## ordered Cs₀.₅Rb₀.₅O in #44, (100) face, thickness t = 8.4 Å
SevenNet-0 (machine-learned potential) results
surface energy: 0.3 J/m2

## ordered Sn₀.₅Si₀.₅O₂ in #47
MACE-MPA-0 (machine-learned potential) results
bulk modulus: 212 GPa

## Pt₂Si₃ in #194, (0001) face, thickness t = 18.1 Å
r²SCAN results
remark: doubtful: it includes the strain energy of another functional's geometry
surface energy: 1.3 J/m2

## CoAgSi₂ in #26
PBEsol results
unit cell dimension a: 3.343 Å
b-axis length: 6.101 Å
c: 5.384 Å
mass per unit volume: 6.743 g/cm³
mean NN distance: 2.322 Å
mean nearest-neighbour (NN) distance of silicon for a coordination number of 2: 2.267 Å

## α-SnO in #129, N at the O position, 1 in every 16 substituted
r²SCAN results
remark: doubtful: it includes the strain energy of another functional's geometry
substitutional energy: 3.4 eV

## wurtzite CdTe
Stillinger-Weber (force field) results
V/N: 34 A^3/atom
lab value: CdTe (F-43m): volume 34.01 Å³/atom (diffraction)

## YSc₅In₂N₈ in #160, C at the N position (site 7 of 8), 1 in every 24 substituted
PBE results
remark: doubtful
total magnetic moment per cell: 0.341 Bohr magnetons
maximum local spin moment: 0.059 Bohr magnetons

## NbWS₃Se in #8, 2D sheet, 1L
PBE+D3(BJ) results
energy of cleavage: 0.6 J/m2